- orthorhombic ordered Ge0.5Si0.5O2 (space group Cmmm), +2.4% biaxial strain in the (001) plane: vdW-DF2 calculated band gap 1.4 eV
- AlPO4 (space group P3121), on the lattice of FePO4: HSE03 calculated band gap 6.8 eV [measured: unstrained AlPO4 (phase not stated): optical gap 8.1 eV]
- cubic C (space group Fd-3m): r²SCAN0 calculated band gap 6.1 eV [measured: band gap 5.5 eV (diamond, 298 K)]
- tetragonal SrPbBr4 (space group P4/nmm): rev-vdW-DF2 calculated band gap 2.4 eV
- trigonal ordered Hf0.375Zr0.625N (space group P3m1): GGA-PBEsol calculated band gap 0.0 eV
- InGaPAs (space group P3m1), +0.5% biaxial strain in the (11-20) plane: GGA-PBEsol calculated band gap 0.2 eV
- tetragonal La2Mn3AuSi4 (space group P-4m2), +1.5% biaxial strain in the (001) plane: GGA-PBE calculated band gap 0.0 eV
- zinc-blende GaAs (space group F-43m): GGA-PBEsol calculated band gap 0.4 eV [measured: band gap 1.42 eV (zincblende, 300 K, spectroscopic ellipsometry)]
- orthorhombic InS, +3% shear strain between [100] and [001]: GGA-PBEsol calculated band gap 0.8 eV [measured: unstrained InS (β, orthorhombic, Pnnm): band gap 2.07 eV (indirect)]
- CsFe2SiAs (space group I4mm): r²SCAN calculated band gap 0.0 eV
- orthorhombic HfSnSi2O8 (space group Immm): HSE03 calculated band gap 4.2 eV
- monoclinic Zn2Ge2AsP3 (space group C2), at 1.5 GPa: SCAN calculated band gap 1.3 eV
- orthorhombic Ti3Co2NiSi3 (space group Amm2), +3% uniaxial strain along [100]: GGA-PBEsol calculated band gap 0.0 eV
- trigonal Al3As2Sb (space group P3m1), +0.5% biaxial strain in the (10-10) plane: PBEsol+D3(BJ) calculated band gap 0.6 eV
- In5AlPSb5 (space group Cm), -1% uniaxial strain along [100]: LDA calculated band gap 0.0 eV
- monoclinic H4MnO2Br2 (space group C2/m), +3% uniaxial strain along [010]: r²SCAN (remark: not the ground state) calculated band gap 3.0 eV
- orthorhombic ordered Si1.5Ge0.5C (space group Imm2): r²SCAN calculated band gap 0.0 eV
- ordered In0.5Ga0.5S, atomically thin sheet: GGA-PBEsol calculated band gap 2.0 eV
- Cs2SnI6 double perovskite, +0.5% biaxial strain in the (110) plane: r²SCAN+D3(BJ)-ATM calculated band gap 0.4 eV
- tetragonal ordered Cd0.5Hg0.5Te (space group P-4m2): RPBE calculated band gap 0.0 eV
- hexagonal KPb2PCl2 (space group P-6m2): GW (G0W0 from LDA) calculated band gap 0.8 eV
- tetragonal YNbO4 (space group P-4m2): GW (G0W0 from PBE) calculated band gap 2.8 eV [measured: YNbO4 (C2/c): optical gap 4.4 eV (luminescence excitation spectrum)]
- tetragonal Ba3ZrOsO7 (space group I4mm), on the lattice of Sr3ZrOsO7: HSE calculated band gap 0.0 eV
- orthorhombic In6P5As (space group C222), +2.4% biaxial strain in the (001) plane, other dimensions held: r²SCAN calculated band gap 0.5 eV
- rhombohedral Zn3CS (space group R32): HSE06@PBE calculated band gap 2.3 eV
- alpha-Al2O3 (space group R-3c), -1.2% biaxial strain in the (0001) plane: HSE06@PBE calculated band gap 8.0 eV [measured: unstrained Al2O3 (corundum (alpha), R-3c): optical gap 8.8 eV (300 K, optical spectroscopy)]
- rhombohedral AlBP2 (space group R3m): LDA calculated band gap 0.4 eV
- Co2HfSi2 (space group I4/mmm), at 16 GPa: GGA-PBE calculated band gap 0.0 eV
- monoclinic HfSi2N4 (space group P2_1/m): optB88-vdW calculated band gap 2.3 eV
- rhombohedral Sm2TiAlO6 (space group R-3): LAK calculated band gap 0.0 eV
- cubic Cd3MnO4 (space group Pm-3m), -4.5% uniaxial strain along [001]: GGA-PBE calculated band gap 0.0 eV
- Mg3SSeTe (space group P3m1), -1% uniaxial strain along [11-20]: HSE06@PBE calculated band gap 2.1 eV